Calculated properties

MS0 run on BeCd2ZnTe4 (R3m), +3% biaxial strain in the (0001) plane, other dimensions held finished: E_strained − E_unstrained = 15.97 meV/atom, direction-averaged in-plane stress σip (positive for tension) = 2.709 GPa
GGA-PBEsol run on Ba₂TiMnSe₆ (P-3m1, trigonal), biaxially strained by +0.75% in the (0001) plane (remark: not the ground state) finished: mean atomic volume = 24.4 Å3/atom
MEAM (force field) run on TiNi₂ (Cmcm, orthorhombic), uniaxial [010] strain of +2% (remark: doubtful: it relaxed to a cell whose proportions differ from the given one's by over 8%) finished: E_strained − E_unstrained = 2.328 meV/atom, axial stress under uniaxial loading (tensile positive) = 2.868 GPa
PET-OMAD-S (machine-learned potential) run on B1 zirconium monocarbide, biaxially strained by -1.5% in the (110) plane finished: frequency of the lowest Γ-point optical mode (negative values denote imaginary frequencies) = 410.7 cm^-1
GGA-PBEsol run on ordered Ba₀.₅Ca₀.₅As (P-6m2, hexagonal) finished: mean atomic volume = 30.4 Å3/atom
GGA-PBEsol run on RuNi (P-3m1) finished: resistivity ρ at 300 K = 13.4 micro-ohm cm
r2SCAN+rVV10 run on FeNbO₄ (iron orthoniobate) (F222, orthorhombic) finished: mean atomic volume = 12.2 Å3/atom; vs lab value: FeNbO4 (P2/c): volume = 10.82 Å³/atom (diffraction)
GGA-PBEsol run on SrAl₂O₄ (strontium monoaluminate) (Pnma, orthorhombic), at a pressure of 10 GPa finished: theoretical E_gap = 4.54 eV; vs lab value: SrAl2O4 (P21) at ambient pressure: band gap = 6.5 eV
LDA (VWN) run on ordered Sc₀.₅In₀.₅N (P4/nmm, tetragonal) finished: effective mass of electrons = 0.30 m_0
r2SCAN0 run on MgHg₂STe₂ (P3m1, trigonal) finished: theoretical minimum direct band gap = 1.444 eV
Stillinger-Weber (force field) run on Cd₄Hg₂S₃TeSe₂ (Cm, monoclinic) finished: mean atomic volume = 27.2 Å3/atom
GGA-PBEsol run on MnAu₂Ga (Fm-3m, cubic), uniaxial [110] strain of -1.2% (remark: doubtful: the k-mesh, or the interpolation on it, may be too coarse) finished: axial stress under uniaxial loading (tensile positive) = 0.256 GPa